Task: estimate the B3LYP result for monoclinic O₁₂Rb₂Se₄Zn₃ [P2₁/c].
Answer: theoretical direct gap E_g^dir 6.00 eV

Measurements on Tl3PS4 (Pnma) find a band gap of 2.2 eV (from P K emission and absorption edges, error 0.3 eV, X-ray emission and absorption).
Q: What does PBE0 give for orthorhombic thallium tetrathiophosphate [Pnma]?
A: The theoretical direct gap E_g^dir is 3.76 eV.

Measurements on Zn2SiO4 (R-3) find a band gap of 5.4 eV (willemite).
Task: estimate the PBE+D3 result for alpha-zinc orthosilicate.
Answer: theoretical direct gap E_g^dir 2.87 eV

Experiment gives AsNaS2 (P21/c) a band gap of 2.23 eV.
Task: estimate the B3LYP result for monoclinic AsNaS₂ [P2₁/c] (geometry: r2SCAN) (remark: it relaxed far from the starting structure).
Answer: theoretical direct gap E_g^dir 2.47 eV

Q: What does optB86b-vdW give for PbCl2-type thorium disulphide?
A: The theoretical direct gap E_g^dir is 0.92 eV.

Task: estimate the HSEsol result for orthorhombic potassium tetrathioantimonate.
Answer: theoretical direct gap E_g^dir 3.43 eV

Experimentally, Zn3In2S6 (P3m1) has a band gap of 2.8 eV (optical absorption).
Task: estimate the AM05 result for Zn3In2S6 [P3m1].
Answer: theoretical direct gap E_g^dir 0.08 eV

Task: estimate the BLYP result for cubic Al₂Fe₃O₁₂Si₃ [Ia3̄d].
Answer: theoretical direct gap E_g^dir 0.11 eV

Task: estimate the G0W0 from HSE06 result for hexagonal BBi₃O₉Te [P6₃] (geometry: r2SCAN).
Answer: theoretical direct gap E_g^dir 4.96 eV

Task: estimate the B3LYP result for ZnAs [Pbca] (on the r2SCAN structure).
Answer: theoretical direct gap E_g^dir 1.61 eV

In experiments on O5S2Sm2Ti2 (I4/mmm), the band gap is 2.0 eV.
Task: estimate the mBJ result for tetragonal O₅S₂Sm₂Ti₂ [I4/mmm] (geometry: r2SCAN) (remark: 4f levels left out).
Answer: theoretical direct gap E_g^dir 1.50 eV

Task: estimate the rVV10 result for potassium tetrasilicate wadeite.
Answer: theoretical direct gap E_g^dir 4.78 eV

Measurements on CsSe3YZn (Cmcm) find a band gap of 2.41 eV ((010) face, optical).
Q: What does r2SCANh give for orthorhombic CsSe₃YZn [Cmcm] (structure relaxed with r2SCAN+rVV10)?
A: The theoretical direct gap E_g^dir is 3.22 eV.

Experimentally, CaCl2 (Pnnm) has a band gap of 10.5 eV (single crystal, XPS and quantum yield).
Task: estimate the DFT-LDA result for hydrophilite (calcium dichloride).
Answer: theoretical direct gap E_g^dir 5.18 eV

In experiments on BaPd(IO3)4 (P1), the band gap is 1.97 eV (UV-vis diffuse reflectance).
Q: What does DFT-LDA give for BaPd(IO3)4 [P1]?
A: The theoretical direct gap E_g^dir is 1.88 eV.

Task: estimate the r2SCANh result for tetragonal BaNd₂O₅Zn [I4/mcm] (remark: 4f levels left out).
Answer: theoretical direct gap E_g^dir 4.56 eV